DFT results

Crystal	Space group	System	Functional	Remark	Result	measured
ZnGeN2	#187	-	rVV10	-	V/N 14.1 Å^3/atom	ZnGeN2 (Pna21): volume 11.40 Å³/atom (diffraction)
KSnAs	#186	-	GGA-PBEsol	-	Hill-averaged shear modulus G_H 16.97 GPa; Young's modulus (Voigt–Reuss–Hill average) 42.26 GPa; C11 57.21 GPa; C12 18.84 GPa; C13 15.30 GPa	-
WN	#186	biaxially strained by +1.5% in the (0001) plane	optB88-vdW	-	near-Fermi-level density of states (DOS, window half-width ≈ 0.2 eV) 0.687 states/eV per atom; Fermi-surface average of v_F 3.833 10⁵ m/s	-
GeSi5N8	I-4	+1.5% uniaxial strain along [110]	HSE06@PBE	-	calculated minimum vertical band gap 5.386 eV	-
hcp Ag	P63/mmc	-2.4% biaxial strain in the (0001) plane	GFN1-xTB (tight binding)	-	strain energy 10.57 meV per atom; average in-plane stress (tensile positive) -4.037 GPa	-
Lu	#194	-	GGA-PBEsol	-	lattice parameter a 3.449 Å; c 5.358 Å; mass per unit volume 10.53 g cm⁻³; mean nearest-neighbour (NN) spacing 3.338 Å; minimum distance from Lu to its nearest neighbors 3.338 Å; longest Lu–X distance (X = first-shell neighbor) 3.449 Å	a = 3.5, c = 5.55 Å (hcp, 298 K), density 9.841 g/cm³ (293 K, given as specific gravity)
TaSi5C6	P3m1	-	GFN1-xTB (tight binding)	-	near-Fermi-level density of states (DOS, window half-width ≈ 0.4 eV) 0.241 states/eV per atom	-
Si2GeN4	#11	biaxially strained by -1.2% in the (100) plane	GGA-PBEsol	doubtful	electron effective mass 0.57 m_0	-
WTeO6	#4	-	r²SCAN	-	electron effective mass 0.54 m_0	-
ZrBr4	P2/c	-	r2SCAN+D3(BJ)	-	minimum distance from Br to its nearest neighbors 2.479 Å; longest Br–X distance (X = first-shell neighbor) 2.825 Å	-
Ge4Bi3SbTe10	#6	-	LAK	doubtful: it includes the strain energy of another functional's geometry	enthalpy of formation -0.01 eV/atom	-
BeZnO2	#156	-	SevenNet-0 (machine-learned potential)	-	enthalpy of formation -1.97 eV/atom	-
Li7SbO6	#146	[1-100]–[11-20] shear strain: +2.4%	GGA-PBEsol	doubtful	hole conductivity effective mass (directional harmonic mean) 4.015 m_0	-
SrC2N2Te2	#15	-	GGA-PBEsol	doubtful	electron effective mass 1.40 m_0	-
Co6ZrVGe5	#187	-	rev-vdW-DF2	doubtful: it includes the strain energy of another functional's geometry	enthalpy of formation -0.31 eV/atom	-
Cu2Te	Fm-3m	at 3 GPa	DFT-LDA	doubtful	near-Fermi-level density of states (DOS, window half-width ≈ 0.2 eV) 0.059 states/eV per atom	-
InN	-	(0001)-plane biaxial strain: -2.25%, cell clamped out of plane	PBE0	-	calculated minimum vertical band gap 1.542 eV	unstrained InN (P63mc): band gap 0.7 eV (300 K, direct)
VRuS4	P21/c	at 5 GPa	GGA-PBE	-	lattice parameter a 5.700 Å; length of lattice vector b 5.683 Å; c 5.686 Å; mass per unit volume 5.053 g cm⁻³; mean nearest-neighbour (NN) spacing 2.250 Å	-
WMoCo6	#187	external pressure of 2.5 GPa	PW91	-	net magnetic moment μ 0.20 μB/atom	-
HfTa2C3	C2/m	+3% uniaxial strain along [010]	GGA-PBE	-	near-Fermi-level density of states (DOS, window half-width ≈ 0.4 eV) 0.289 states/eV per atom; strain energy 14.78 meV per atom; uniaxial stress σ (positive in tension) 13.65 GPa	-
TaNbAl10	#149	(0001)-plane biaxial strain: +2.25%, cell clamped out of plane	r²SCAN	-	calculated band gap 0.00 eV	-
Sb2Se2Te	-	sheet, -1.5% biaxial strain in its plane	GGA-PBE	without LO-TO splitting	highest phonon wavenumber at q = 0 (without LO–TO splitting) 198 cm⁻¹	-
Nb2CrMnP2	#31	[100]–[010] shear strain: +3%	GGA-PBEsol	-	mean nearest-neighbour (NN) spacing 2.366 Å; minimum distance from Mn to its nearest neighbors 2.280 Å; longest Mn–X distance (X = first-shell neighbor) 2.927 Å	-
CoTiPSb	P3m1	at 2 GPa	GGA-PBEsol	-	lattice parameter a 3.487 Å; c 5.929 Å; mass per unit volume 6.902 g cm⁻³; mean nearest-neighbour (NN) spacing 2.380 Å; avg. NN distance at the Co site (7 neighbors) 2.397 Å	-